Compound, Space group, Case, Method, Result, measured
TeO3, R-3c, -0.8% biaxial strain in the (10-10) plane, r2SCAN meta-GGA, strain energy 1.427 meV per atom; average in-plane stress (tensile positive) -2.504 GPa, -
AgAlS2 (silver thioaluminate), P3m1, -, SOGGA, mean atomic volume 18 Å³ per atom, volume 18.14 Å³/atom (diffraction)